We ran M06-2X on rock salt SnTe (Fm-3m) (+1.5% uniaxial strain along [111]) and found that its calculated VBM–CBM gap is 2.1 eV. Experiment gives unstrained SnTe (NaCl type, Fm-3m) a band gap of 0.18 eV (300 K).
When Cr2Co3Sn2 (R3m) (+2% biaxial strain in the (0001) plane) is calculated with v2-sregTM, the calculated VBM–CBM gap is 0.0 eV.
We ran PBEsol on K2NaTa3O9 (P-3m1) and found that its calculated VBM–CBM gap is 2.1 eV.
We ran r2SCAN on Ta2Cr2AlC3 (P63/mmc) (+1% biaxial strain in the (0001) plane, other dimensions held) and found that its calculated VBM–CBM gap is 0.0 eV.
We ran HSE06 on RhCo3Ag2 (Amm2) and found that its calculated VBM–CBM gap is 0.0 eV.
When ordered Mo0.5W0.5O3 (P4mm) is calculated with HSE06@PBE, the calculated VBM–CBM gap is 1.8 eV.
When Co2FePd (P4/nmm) is calculated with HSE06, the calculated VBM–CBM gap is 0.0 eV.
When Ga2AlN3 (C222) is calculated with r2SCAN, the calculated VBM–CBM gap is 3.0 eV. Experimentally, Ga2AlN3 (alloy, P63mc) has a band gap of 4.09 eV (film, photoluminescence peak).
We ran HLE17 on ordered Sn0.25Ge0.75O (R-3m) and found that its calculated VBM–CBM gap is 0.0 eV.
When CrCu2ZnN (P4/mmm) (-4.5% biaxial strain in the (001) plane) is calculated with PBEsol+SOC, the calculated VBM–CBM gap is 0.0 eV.
When Cu3InSn3Bi (Pmm2) (at 4.5 GPa) is calculated with r2SCAN, the calculated VBM–CBM gap is 0.0 eV.
When Li2BaSnSTeSe2 (Cm) is calculated with HSE06, the calculated VBM–CBM gap is 2.3 eV.